According to PET-OMat-S (machine-learned potential), Au3CoIn2 (space group P3m1) (remark: without LO-TO splitting) has a highest phonon wavenumber at q = 0 (without LO–TO splitting) of 212 cm^-1.
At the r²SCAN level, KInS2 (space group C2) shows a formation enthalpy of -1.07 eV per atom.
At the LDA level, MoCo2Ni (space group P4/mmm) (remark: doubtful: the average over energy may be far from the value at the Fermi level itself, and can even change the other way) shows a density of states within about 0.2 eV of the Fermi energy of 0.789 states/eV per atom.
At the BEEF-vdW level, C12H12Cl4CuN2 (space group P-1) shows a theoretical band gap of 0.62 eV.
According to rSCAN, PbCa3O4 (space group Pm-3m) has a theoretical minimum direct energy gap of 1.253 eV.
According to PBEsol, NbMoN2 (space group R-3m) (at p = 3 GPa) has a density of states within about 0.2 eV of the Fermi energy of 0.633 states/eV per atom and an average vF of 5.586 10⁵ m/s.
According to MACE-MPA-0 (machine-learned potential), CoCu4 (space group P42/m) has a Hill shear modulus of 54.15 GPa, a polycrystalline Young's modulus (Hill) of 143.5 GPa, a C11 of 195.1 GPa, a C12 of 96.78 GPa, a C13 of 116.6 GPa and a C33 of 178.2 GPa.
According to r2SCAN+D4, C2H7N3O2 (space group P-1) (remark: doubtful) has a hole effective mass (harmonic mean over directions) of 3.511 m0.
According to HSE06, KAgO2 (space group Pmmm) has an average electron effective mass of 0.73 m0.
At the r²SCAN level, K2Au2ZrTe4 (space group C222) shows a theoretical minimum direct energy gap of 1.062 eV.
According to PBEsol, CuAlTe2 (space group Pmn21) has a total-energy difference E − E(ordered I-42d) of 59.51 meV per atom.
At the r²SCAN level, NbRh2Co (space group P4/mmm) shows a Debye temperature from elastic constants of 512.9 K.
At the r²SCAN level, Ba2GaAl (space group R3m) shows a formation enthalpy of -0.38 eV per atom.
At the PBEsol level, Ta4CoW5 (space group P4/mmm) shows a formation enthalpy of 0.00 eV per atom.
According to r²SCAN, BaPtSi3 (space group I4mm) (under biaxial strain of -4.5% in the (001) plane) has a density of states within about 0.2 eV of the Fermi energy of 0.271 states/eV per atom, a strain energy Es of 51.13 meV per atom and an average in-plane normal stress (+ tensile, − compressive) of -9.599 GPa.
At the r²SCAN level, Ba2BiI (space group R-3m) shows an incompressibility of 21 GPa.
At the PBEsol level, CsRbSn2O3 (space group R-3m) shows a strong optical absorption onset E_onset at 10 μm⁻¹ of 2.604 eV, a reflectivity R(λ = 589 nm) of 18.01 %, a refractive index n (λ = 589 nm) of 2.426, an extinction coefficient at 589 nm of 0.312, a refractive index n (λ = 193 nm) of 1.646 and an extinction coefficient at 193 nm of 0.666.
According to SevenNet-0 (machine-learned potential), HgCd5Se3Te3 (space group Pm) has an incompressibility of 37 GPa.
According to MACE-MPA-0 (machine-learned potential), LiLuNiSi (space group F-43m) has a speed of sound (longitudinal, polycrystalline) of 5.295 km s⁻¹, a shear sound speed (polycrystalline) of 3.055 km s⁻¹ and a Debye temperature from elastic constants of 413.9 K.
At the PBEsol level, AlB2-type CrB2 (under biaxial strain of +3% in the (0001) plane) (remark: without LO-TO splitting) shows a highest phonon wavenumber at q = 0 (without LO–TO splitting) of 848 cm^-1.
At the HSE03 level, HgTe (space group P3_221) (uniaxial strain ε = -1.2% along [0001]) shows a theoretical minimum direct energy gap of 1.248 eV and a median of the optical transition energies of 3.232 eV. Measurements on unstrained HgTe (zincblende, F-43m) find a band gap of 0.0 eV (298 K, zero-gap, direct).
According to rev-vdW-DF2, ordered Ga2S0.5Se1.5Te (space group R3m) has an average volume per atom of 23.2 Å³ per atom.
According to PBEsol, Y4AuHg (space group P4/mmm) has a density ρ of 7.946 g/cm³, a nearest-neighbor distance averaged over all atoms of 3.112 angstrom, a lattice parameter a of 3.591 angstrom, a cell length c of 12.21 angstrom and a mean distance between the mercury site and the 8 closest atoms of 3.167 angstrom.
According to r²SCAN, ordered K2.5Li0.5Sb0.5As0.5 (space group R3m) has a formation enthalpy of -0.54 eV per atom.
According to HSE06, Pb4CdS3Se2 (space group I4/mmm) has an average volume per atom of 27.0 Å³ per atom.
At the r²SCAN level, TiTaNiAl5 (space group P2) shows an average volume per atom of 15.0 Å³ per atom.
At the rev-vdW-DF2 level, AsSe (space group C2/c) (at p = 3 GPa) shows an average volume per atom of 23.4 Å³ per atom. When AsSe (P21/c) at ambient pressure is measured, the volume is 26.65 Å³/atom (diffraction).
According to PET-OMat-S (machine-learned potential), BeHg5Te6 (space group P3m1) has a softest optical mode frequency at q = 0 (negative if unstable) of 15.87 cm^-1.
According to PBEsol, Zr2FeCo (space group P4/mmm) has a formation enthalpy of -0.28 eV per atom.
According to OFR2, MgZrCo2 (space group Fm-3m) (under biaxial strain of +3% in the (110) plane) has a density of states within about 0.2 eV of the Fermi energy of 0.395 states/eV per atom and an average vF of 3.079 10⁵ m/s.
According to PBEsol, BaAl2ZrO6 (space group R32) (at 3 GPa) has an average electron effective mass of 1.71 m0.
According to PBEsol+DMFT, NbGe (space group Immm) (uniaxial strain ε = -1.5% along [100]) has a largest paramagnetic-state d-shell local moment at long times of 0.043 μ_B, a largest instantaneous d-shell magnetic moment of 1.741 μ_B and a quasi-particle mass in units of the bare band mass of 1.104.